Simulation summary

With PBE, we obtain for La2YLuO6 (Pm) (-1.5% uniaxial strain along [100]) a mean atomic volume of 14.8 Å³/atom. With PBE, we obtain for rhombohedral yttrium orthoaluminate (YAlO3) (R32) (P = 2 GPa) a calculated energy band gap of 4.18 eV. With PBEsol, we obtain for trigonal Ga6PAs5 (P3m1) a mean atomic volume of 22.2 Å³/atom. Calculations on rhombohedral CsNdTe2 (R-3m) with r2SCAN (remark: not the ground state) yield a calculated energy band gap of 0.00 eV. Calculations on Heusler MnNi2Sn (Fm-3m) (-1% uniaxial strain along [110]) with PBEsol yield a mean atomic volume of 13.2 Å³/atom. In the lab, unstrained MnNi2Sn (Fm-3m) shows a volume of 13.91 Å³/atom (diffraction). Calculations on rhombohedral Zn7S4Se3 (R3m) (ordered R3m structure with 14% unlike-atom pairs) with PBEsol yield a ΔEf of -0.74 eV/atom. With PBEsol, we obtain for an ultrathin sheet of MoReSe4 an average nearest-neighbor distance of 2.500 Å, a thickness excluding van der Waals radii of 3.583 Å, a unit-cell parameter a of 3.188 Å, a unit-cell edge length b of 5.671 Å and an average distance from the Se site to its 3 nearest neighbors of 2.522 Å. With AM05, we obtain for antifluorite lithium sulfide (Fm-3m) a calculated lowest direct bandgap of 4.345 eV. Calculations on rhombohedral Hg2Zn5S6Te (R3m) with LDA yield an elastic stiffness c44 of 18.54 GPa, an isotropic Poisson ratio (VRH) of 0.365, a polycrystalline P-wave velocity of 4.224 km/s, an aggregate shear-wave velocity VS of 1.947 km/s and a Debye temperature derived from elastic moduli of 234.0 K. With LDA, we obtain for fcc platinum an electronic DOS in a window of about ±0.2 eV centered on the Fermi energy of 1.870 states/eV per atom and an average Fermi velocity of 4.154 10⁵ m/s. Calculations on A-type yttrium oxide with PBE yield a static dielectric constant of 21.8. Measurements on Y2O3 (Ia-3) find a static permittivity of 15 (approximate value). Calculations on tetragonal NbSi3C4 (P-4m2) with MACE-MPA-0 (machine-learned potential) yield a compression modulus of 179 GPa. Calculations on monoclinic ordered In0.75Ga0.25P (Cm) (+1% equibiaxial strain in (100)) with PET-MAD-S 1.6 (machine-learned potential) yield a mean atomic volume of 24.7 Å³/atom. With LDA, we obtain for hexagonal B2NP (P-6m2) (remark: without LO-TO splitting) a highest-frequency Γ mode without LO–TO splitting of 1374 1/cm. Calculations on rhombohedral silver bismuth selenide (+3.6% [11-20] uniaxial strain, lateral dimensions fixed) with PBEsol (remark: without LO-TO splitting) yield a highest-frequency Γ mode without LO–TO splitting of 148 1/cm. With PET-OMAD-S (machine-learned potential), we obtain for rhombohedral ordered GeSe0.2Te0.8 (R3m) a ΔEf of 0.07 eV/atom. With PBEsol, we obtain for hexagonal HfWN2 (P-6m2) (uniaxial [0001] strain of -1.6%) a calculated energy band gap of 0.00 eV. With MACE-MPA-0 (machine-learned potential), we obtain for Ag2Ta2P3Cl3 (Amm2) a mean atomic volume of 19.5 Å³/atom. With r2SCAN, we obtain for orthorhombic TiTaCo3Al3 (Pmm2) (P = 6 GPa) a mean atomic volume of 13.0 Å³/atom. Calculations on cubic strontium titanate (Pm-3m) with PBE (remark: without LO-TO splitting) yield a highest-frequency Γ mode without LO–TO splitting of 511 1/cm. Experiment gives SrTiO3 (Pm-3m) a highest zone-centre phonon of 544 cm⁻¹ (cubic perovskite, single crystal, 300 K, infrared ellipsometry). Calculations on baddeleyite-type hafnium oxide with PBE (remark: doubtful) yield a harmonic mean of the directional hole effective masses of 2.491 mₑ. Calculations on CsCl-type CaPd (Pm-3m) with PBEsol yield a compression modulus of 63 GPa. With SCAN, we obtain for orthorhombic ordered WS1.5Se0.5 (Pmn21) (remark: doubtful: it includes the strain energy of another functional's geometry) a ΔEf of -0.76 eV/atom. Calculations on zincite (zinc oxide) (+1.6% [1-100] uniaxial strain, lateral dimensions fixed) with r²SCAN+D3(BJ)-ATM yield a lowest zone-center optical phonon frequency (negative if imaginary) of 93.32 1/cm. Calculations on monoclinic Ge2BiSb3Te8 (Cm) with r2SCAN yield a mean atomic volume of 31.2 Å³/atom. With LDA, we obtain for rhombohedral ordered Sn0.2Ge0.8S0.4Se0.6 (R3m) a ΔEf of -0.31 eV/atom. With PBEsol, we obtain for cubic SrPb3 (Pm-3m) (remark: doubtful) an electronic DOS in a window of about ±0.2 eV centered on the Fermi energy of 0.451 states/eV per atom and an average Fermi velocity of 4.654 10⁵ m/s. With PBEsol, we obtain for orthorhombic ThAl (Cmcm) (uniaxial [100] strain of +1.2%) a mean atomic volume of 26.0 Å³/atom. Calculations on L12 Ni3Pt with r2SCAN yield a mean atomic volume of 11.9 Å³/atom. Calculations on tetragonal In2NAs (P-4m2) with r2SCAN yield a Debye temperature derived from elastic moduli of 275.0 K. Calculations on rhombohedral germanium telluride (P = 1 GPa) with r2SCAN yield a calculated lowest direct bandgap of 0.700 eV. Calculations on rock-salt scandium bismuthide (Fm-3m) (+1% [111] uniaxial strain, lateral dimensions fixed) with PET-MAD-S 1.6 (machine-learned potential) yield a lowest zone-center optical phonon frequency (negative if imaginary) of 176.2 1/cm.